First-principles data

At the PBE level, a sheet of 1T-PtSe2 (space group P-3m1) (5 layers) shows a calculated band gap of 0.0 eV. As measured, PtSe2 (1T monolayer, P-3m1) has a band gap of 1.9 eV (monolayer, film, 8.5 K, scanning tunneling spectroscopy).
According to PBE, a (010)-oriented surface of IrPtGeSi (space group P2<sub>1</sub>/m, no. 11) (7.3 Å film) has an average nearest-neighbor distance ⟨d<sub>NN</sub>⟩ of 2.398 Å, a film thickness measured between the outermost atomic centers of 5.714 Å and a minimum distance between any two atoms of 2.350 Å.